Computed values

## ClF3 [Pnma, no. 62]
r²SCAN+rVV10 results
theoretical Eg: 3.22 eV

## ordered Cd0.5Zn0.5CN2 [I-42d, no. 122]
r²SCAN+rVV10 results
theoretical Eg: 2.59 eV

## ordered Ge2.5Si3.5As [P3m1, no. 156]
DFT-HSE06 results
theoretical Eg: 0.91 eV

## ThOBr [P4/nmm]
r²SCAN+rVV10 results
theoretical Eg: 0.00 eV

## ottemannite S3Sn2
DFT-HSE06 results
theoretical Eg: 1.24 eV
lab value: band gap 1.15 eV (powder, optical measurement)

## Br4Cl3Nb3Te [P3m1, no. 156]
DD-r²SCANH with spin-orbit coupling results
theoretical Eg: 1.96 eV

## AlS [P63/mmc]
HSE06+D3 results
theoretical Eg: 2.00 eV

## K3MgP [P4/nmm]
DFT-r2SCAN results
theoretical Eg: 0.00 eV